{"formula": "orthorhombic cobalt tellurite", "sg": "Pnma", "xc": "r²SCAN+U", "modulus of rigidity (G) [GPa]": 54, "Young's modulus of elasticity [GPa]": 137}
{"formula": "rhombohedral CdGaSbS", "sg": "R3m", "xc": "HSE06", "theoretical direct band gap [eV]": 0.87, "theoretical band gap including spin-orbit coupling [eV]": 0.65}
{"formula": "L12 lanthanum tristannide", "xc": "r²SCAN+rVV10", "density ρ [g cm⁻³]": 7.55, "formation energy ΔEcp relative to the most competing phases [meV per atom]": -9, "atomization energy per atom [eV atom⁻¹]": 4.27, "electronic density of states at the Fermi level N(EF) [per eV per atom]": 0.70}
{"formula": "hexagonal PbY₄N₃", "sg": "P6₃/mmc", "xc": "HSE06", "theoretical energy gap [eV]": 0.0}
{"formula": "orthorhombic TlPb₃Se₄", "sg": "Cmmm", "xc": "r²SCAN+rVV10", "magnetization M [μ_B/atom]": 0.0}
{"formula": "4H-cadmium bromide", "xc": "HSE06+D3", "formation energy from the elements [eV atom⁻¹]": -1.0, "measured": "CdBr2 (R-3m): formation enthalpy = -316 kJ/mol (298 K)"}
{"formula": "hexagonal Y₂Pt₃Cu", "sg": "P6₃/mmc", "xc": "r2SCAN", "theoretical energy gap [eV]": 0.0}
{"formula": "ErPO4", "sg": "I41/amd", "xc": "r2SCAN", "remark": "4f moments left out", "magnetization M [μ_B/atom]": 0.0}
{"formula": "rhombohedral strontium orthoborate", "sg": "R-3c", "xc": "DD-r²SCANH with spin-orbit coupling", "theoretical energy gap [eV]": 8.2}
{"formula": "rhombohedral Y₂FeAl₃", "sg": "R-3m", "xc": "r2SCAN", "maximum local magnetic moment [μB]": 2.82, "magnetic polarization J [T]": 0.26, "absolute spin polarisation at the Fermi level [%]": 3, "energy advantage of parallel spin alignment over the best alternative arrangement [meV per magnetic atom]": 4}
{"formula": "orthorhombic Pd₂Sb", "sg": "Cmc2₁", "xc": "r²SCAN+rVV10", "modulus of rigidity (G) [GPa]": 45, "Young's modulus of elasticity [GPa]": 122}
{"formula": "orthorhombic barium metavanadate", "sg": "C222", "xc": "r2SCAN", "self-trapped electron level depth [eV]": 1.60, "stabilization energy due to electron self-trapping [eV]": 0.64, "electron self-trapping energy at a metal or metalloid site [eV]": 0.64}
{"formula": "monoclinic PrPt₂Al₃", "sg": "C2/m", "xc": "r2SCAN", "density ρ [g cm⁻³]": 9.09, "formation energy ΔEcp relative to the most competing phases [meV per atom]": 17, "electronic density of states at the Fermi level N(EF) [per eV per atom]": 0.46}
{"formula": "hexagonal Ti₂CAs", "sg": "P6₃/mmc", "xc": "r2SCAN", "modulus of rigidity (G) [GPa]": 78, "Young's modulus of elasticity [GPa]": 204}
{"formula": "SrYPd2", "sg": "P4/mmm", "xc": "r²SCAN+rVV10", "modulus of rigidity (G) [GPa]": 27, "Young's modulus of elasticity [GPa]": 72}
{"formula": "rhombohedral cadmium orthogermanate", "sg": "R-3", "xc": "HSE06", "theoretical energy gap [eV]": 2.8, "measured": "Cd2GeO4 (amorphous): optical gap = 3.4 eV"}
{"formula": "monoclinic Zr₅Mo", "sg": "C2/m", "case": "(100) surface", "xc": "r2SCAN", "surface energy γ [J m-2]": 1.4}
{"formula": "BiMg24Al15N32", "sg": "P1", "xc": "r²SCANh", "magnetization M [μ_B/atom]": 0.0}
{"formula": "LiNbN2", "sg": "R-3m", "xc": "HSE06", "theoretical direct band gap [eV]": 2.28, "theoretical band gap including spin-orbit coupling [eV]": 1.80}
{"formula": "tetragonal NdAlGe", "sg": "I4₁md", "xc": "r2SCAN", "remark": "4f moments left out", "magnetization M [μ_B/atom]": 0.0, "measured": "saturation moment per atom = 0.9333 μB (noncentrosymmetric tetragonal I4_1md, single crystal, in a saturating field, 2 K, magnetometry)"}
{"formula": "orthorhombic Mg₂Cd₃Se₅", "sg": "Cmc2₁", "xc": "the study of doping limits (r²SCAN+rVV10, against HSE06's band edges)", "p-type Fermi-level pinning energy above the valence-band maximum [eV]": 0.06, "n-type doping limit below the CBM [eV]": -0.47, "min(n-type doping limit below CBM, p-type doping limit above VBM) [eV]": -0.47}
{"formula": "cubic Co₂ZnGe", "sg": "Fm-3m", "case": "(110) surface", "xc": "the study of adsorption in BEEF-vdW (on RPBE's structures)", "Bayesian error estimate σ for the adsorption energy of hydrogen (BEEF-vdW) [eV]": 0.09, "BEEF-vdW uncertainty in the adsorption energy of CO [eV]": 0.14, "standard deviation of E_ads(H) − E_ads(CO) over the BEEF-vdW ensemble [eV]": 0.09}
{"formula": "monoclinic Cu₂HgGeTe₃S", "sg": "Cm", "xc": "r²SCAN+rVV10", "density ρ [g cm⁻³]": 6.54, "formation energy ΔEcp relative to the most competing phases [meV per atom]": 36, "atomization energy per atom [eV atom⁻¹]": 3.12}
{"formula": "KV3O8", "sg": "P21/m", "xc": "derived from HSE06, and from the study of self-trapping (r²SCAN+rVV10, with the carrier's self-interaction removed), with any spin-orbit correction", "theoretical band gap (including any spin-orbit correction) minus the self-trapped hole level depth [eV]": 2.13}
{"formula": "orthorhombic TiWB", "sg": "Cmcm", "case": "(111) surface", "xc": "r2SCAN", "surface energy γ [J m-2]": 3.1}
{"formula": "orthorhombic YRu₂CP", "sg": "Cmcm", "xc": "r²SCAN+rVV10", "magnetization M [μ_B/atom]": 0.0}
{"formula": "orthorhombic AgTe₅", "sg": "Cmcm", "case": "(023) surface", "xc": "r²SCAN+rVV10", "vacuum work function [eV]": 5.1}
{"formula": "alpha-MnB₂O₄", "case": "(10-1) surface", "xc": "r²SCAN+U", "surface energy γ [J m-2]": 1.0}
{"formula": "tetragonal BiGa₂S₄", "sg": "P4/nnc", "xc": "DD-r²SCANH with spin-orbit coupling", "theoretical energy gap [eV]": 2.8}
{"formula": "ZnScGaO4", "sg": "P21/m", "xc": "derived from HSE06, and from the study of self-trapping (r²SCAN, with the carrier's self-interaction removed), with any spin-orbit correction", "theoretical band gap (including any spin-orbit correction) minus the self-trapped hole level depth [eV]": 3.03}
{"formula": "double perovskite Sr₂CaMoO₆", "xc": "r2SCAN", "density ρ [g cm⁻³]": 4.90, "formation energy ΔEcp relative to the most competing phases [meV per atom]": -21, "atomization energy per atom [eV atom⁻¹]": 5.77}
{"formula": "infinite-layer NdNiO₂", "xc": "r2SCAN", "formation energy from the elements [eV atom⁻¹]": -2.4}